Calculated properties

HfPtSi (hafnium platinum silicide) in Pnma by r2SCAN -> minimum plasma energy ħω_p over all directions 0.89 eV, largest principal plasma frequency 1.30 eV, rms Fermi velocity 3.46 10⁵ m/s, bulk resistivity times mean free path, ρ_0λ 162.8 10⁻¹⁶ Ω m², ρλ along the best axis 114.5 10⁻¹⁶ Ω m², worst-axis ρλ product 217.7 10⁻¹⁶ Ω m²
Mg4CdS5 (magnesium cadmium sulfide) in P3m1 by HSEsol -> theoretical band gap 2.64 eV
CuFeF5 (copper iron fluoride) in C2/c by PBE -> maximum on-site magnetic moment 3.81 μ_B
LuFeO3 (lutetium iron oxide) in Cmcm by r2SCANh -> theoretical minimum direct band gap 2.69 eV, mass density 8.74 g cm⁻³ [measured: LuFeO3 (Pnma): optical gap = 2.06 eV (taking the gap as direct, at an unstated temperature, from a Tauc plot of absorbance, on a powder), density = 8.46 g/cm³ (single crystal, X-ray density, X-ray diffraction)]
CaZn2Ge2 (calcium zinc germanide) in I4/mmm by r2SCAN+rVV10 -> net magnetization 0.00 μB/atom
C2CuN2Na in P63/mmc by r2SCAN -> net magnetization 0.00 μB/atom
AlNO2Sn in Cc by PBE -> mass density 5.88 g cm⁻³, formation energy ΔE_cp relative to the most competing phases 273 meV/atom, cohesive energy (E_coh) 5.09 eV per atom
O4SiV2 in Fd-3m, gap: HSE06, wavelength: 589, thickness: 500 by r2SCAN+U with independent particles and HSE06's gap, at 589 nm -> refractive index at 589 nm (for photon energies below the direct gap) 2.13, birefringence Δn at 589 nm for a photon energy below the direct gap 0.022
MnFe2CoB4 (manganese iron cobalt boride) in Imm2 by r2SCAN -> heat of formation -0.32 eV per atom
NbVAs (niobium vanadium arsenide) in P4/nmm by r2SCAN -> mass density 7.94 g cm⁻³, cohesive energy (E_coh) 5.28 eV per atom, DOS(E_F) 0.613 per eV per atom
CsCuHfS3 (cesium copper hafnium sulfide) in Cmcm by r2SCAN+rVV10 -> net magnetization 0.00 μB/atom
NpPuO4 in P4/mmm, compare: elements by BEEF-vdW -> BEEF-vdW formation energy -3.191 eV per atom, BEEF-vdW ensemble spread in E_form 0.394 eV per atom
Zr2Co3Ga in R-3m by r2SCAN -> net magnetization 0.00 μB/atom
B3C3Fe23 in R3m by r2SCAN -> net magnetization 1.98 μB/atom
GeMnTe2 in P4/nmm by r2SCAN+rVV10 -> heat of formation -0.28 eV per atom
B2S2Se in Cm by r2SCAN+rVV10 -> average volume per atom 25.2 Å3/atom